DFT results

## trigonal MoSSe in P-3m1, -3% biaxial strain in the (0001) plane
MACE-MPA-0+D3(BJ) (machine-learned potential) results
remark: without LO-TO splitting
highest phonon wavenumber at q = 0 (without LO–TO splitting): 441 cm^-1
lab value: MoSSe (Janus 2H-type monolayer, P3m1): highest zone-centre phonon = 441 cm⁻¹ (monolayer, 298 K, Raman)

## α-SnO in P4/nmm, -2% biaxial strain in the (001) plane
PBE+D3(BJ) results
mean atomic volume: 17.0 Å3/atom
lab value: unstrained SnO (P4/nmm): volume = 18.13 Å³/atom (296 K, diffraction)

## tetragonal MnSi2 in I4/mcm
CHGNet 0.3.0 (machine-learned potential) results
mean atomic volume: 12.4 Å3/atom

## orthorhombic Cs3K3O2Br2 in Fmmm
HSE06@PBE results
calculated VBM–CBM gap: 1.90 eV